DFT results

| crystal | space group | case | method | remark | V/N [Å³/atom] | experiment |
|---|---|---|---|---|---|---|
| CdHgSeTe | Pmm2 | - | PET-OMat-S (machine-learned potential) | - | 33.5 | - |
| Zr<sub>2</sub>Si<sub>4</sub>C<sub>3</sub>Ge<sub>3</sub> | #156 | - | PBEsol | - | 17.4 | - |
| V<sub>3</sub>RuCo<sub>2</sub>Si<sub>3</sub> | #44 | -2.4% (001) biaxial strain | CHGNet 0.3.0 (machine-learned potential) | - | 14.5 | - |
| ZnB2CSi | Pmn21, No. 31 | - | PET-OMat-S (machine-learned potential) | doubtful: it relaxed to a cell whose proportions differ from the given one's by over 8% | 12.8 | - |
| TaC (tantalum(IV) carbide) | #216 | - | PBE+rVV10L | - | 14.0 | TaC (Fm-3m): volume 11.04 Å³/atom (diffraction) |
| CdZn<sub>2</sub>Te<sub>3</sub> | #156 | ε_[1-100] = +1%, uniaxial | PBE | - | 31.8 | - |
| L10 AuCu | #123 | - | r²SCAN | - | 14.5 | volume 14.39 Å³/atom (diffraction) |
| WMo<sub>3</sub>STe<sub>7</sub> | #6 | - | r2SCAN+rVV10 | - | 25.2 | - |
| Ge<sub>2</sub>BiSbSe<sub>5</sub> | #160 | - | rev-vdW-DF2 | - | 26.3 | - |
| pyrite FeS2 | Pa-3 | - | r²SCAN | - | 13.1 | volume 13.24 Å³/atom (diffraction) |
| NbW<sub>2</sub>Mo | #6 | under 6 GPa pressure | PBE | - | 16.1 | - |
| TaSi<sub>3</sub>Ge<sub>4</sub> | #215 | - | SevenNet-0 (machine-learned potential) | - | 22.9 | - |